| crystal | space group | system | theory | remark | result | lab value |
|---|---|---|---|---|---|---|
| C2 N4 Si1 | Pn-3m, cubic | (111)-plane biaxial strain: +2.4% | DFT (r2SCAN) | - | median optical transition energy 6.934 eV; E_strained − E_unstrained -1.481 meV atom⁻¹; average in-plane stress (σ_xx + σ_yy)/2 (tensile > 0) -0.302 GPa | - |
| Cu1 Ir1 W1 | I4mm, tetragonal | - | RPA@r²SCAN | - | formation energy 0.10 eV per atom | - |
| ordered Sc0.25In0.75N | P-43m, cubic | - | hybrid DFT (HSE06) | - | average volume per atom 15.2 Å^3/atom | - |
| Cr2 Si3 Y2 | C2/m, monoclinic | - | PET-OMat-S (machine-learned potential) | without LO-TO splitting | highest Γ-point phonon frequency 420 cm⁻¹ | - |
| Mg2Si | Fm-3m | +0.8% uniaxial strain along [111] | DFT (r2SCAN) | - | average volume per atom 21.2 Å^3/atom | unstrained Mg2Si (Fm-3m): volume = 21.34 Å³/atom (diffraction) |
| Bi2 Ru1 | Fm-3m, cubic | - | SCAN | - | average volume per atom 24.2 Å^3/atom | - |
| alpha-AgAlO2 | - | - | DFT-LDA | doubtful: it includes the strain energy of another functional's geometry | formation energy -2.25 eV per atom | - |
| Al6 In1 Sb7 | R3, rhombohedral | at the lattice parameters of InGa6Sb7 | HSEsol | - | computed minimum vertical band gap 1.993 eV; hole effective mass (harmonic mean over directions) 0.184 m_0 | - |
| MnAuLi | I4mm | - | rSCAN | - | magnetic moment per atom 1.38 μ_B/atom | - |
| FePt2Zn | P4/mmm | +1.2% biaxial strain in the (001) plane | DFT-LDA | - | average volume per atom 13.4 Å^3/atom | - |
| Cr1 Ir5 | Cmmm, orthorhombic | parallel magnetic moments | DFT-LDA | - | max. atomic spin moment m_s 1.022 Bohr magnetons | - |
| Hf2ScN | P63/mmc | -1.5% biaxial strain in the (10-10) plane | PET-MAD-S 1.6 (machine-learned potential) | - | E_strained − E_unstrained 6.672 meV atom⁻¹; average in-plane stress (σ_xx + σ_yy)/2 (tensile > 0) -4.086 GPa | - |